DFT results

| crystal | symmetry | case | theory | result | measured |
|---|---|---|---|---|---|
| Li$_{3}$SeS$_{2}$ | P4/mmm | - | DFT (LDA) | density of states N(E) averaged over approximately E$_{F}$ ± 0.2 eV 0.314 states/eV per atom | - |
| cubic Laves phase YAl$_{2}$ | - | - | DFT (PBEsol) | a-axis length 7.808 Å; crystallographic density D$_{x}$ 3.987 g cm⁻³; mean nearest-neighbour distance 2.919 Å; distance from aluminum to the closest atom in its first coordination shell 2.760 Å; maximum first-shell Al–neighbour separation r$_{max}$ 2.760 Å | a = 7.861 Å (Cu2Mg type), density 3.933 g/cm³ (X-ray density) |
| wurtzite BP | - | - | MACE-MPA-0 (machine-learned potential) | bulk modulus K 146 GPa | BP (F-43m): bulk modulus 172 GPa |
| orthorhombic NiGe | - | strained +3% in shear between [100] and [010] | DFT (PBE) | mean nearest-neighbour distance 2.354 Å; distance from germanium to the closest atom in its first coordination shell 2.354 Å; maximum first-shell Ge–neighbour separation r$_{max}$ 2.524 Å | - |